HSE06 hybrid DFT gives orthorhombic PbGe (Imm2) a density of states within about 0.2 eV of the Fermi level of 0.109 states/eV per atom.

DFT (PBEsol) predicts that rhombohedral Ca2ZnAl3 (R-3m) has an energy of formation of -0.3 eV per atom.

optB88-vdW predicts that BeZn3SeTe2S (Pmm2) has an energy of formation of -0.6 eV per atom.

HISS gives cubic LaAgZn2 (F-43m) (on the lattice of ScAgZn2) a theoretical band gap of 0.0 eV.

HSE06 hybrid DFT gives tetragonal palladium(II) selenide (PdSe) (P42/mmc) (at 1.5 GPa) a volume of 22 Å³ per atom. In experiments on PdSe (P42/mbc) at ambient pressure, the volume is 19.50 Å³/atom (153 K, diffraction).

PET-OMAD-S (machine-learned potential) gives monoclinic InGa2BAs3P (Cm) a lowest optical phonon at the zone centre (negative if imaginary) of 44.12 cm⁻¹.

SOGGA gives orthorhombic Ga5N2P3 (Imm2) a theoretical band gap of 0.0 eV.

r2SCAN meta-GGA gives orthorhombic CuPb2P3 (Imm2) a density of states within about 0.2 eV of the Fermi level of 0.151 states/eV per atom, a shear modulus (Hill average) of 28.65 GPa, a Young's modulus (Hill average) of 74.52 GPa, a Poisson's ratio (Hill average) of 0.300, a longitudinal speed of sound in a polycrystal of 3.945 km/s and a transverse speed of sound in a polycrystal of 2.107 km/s.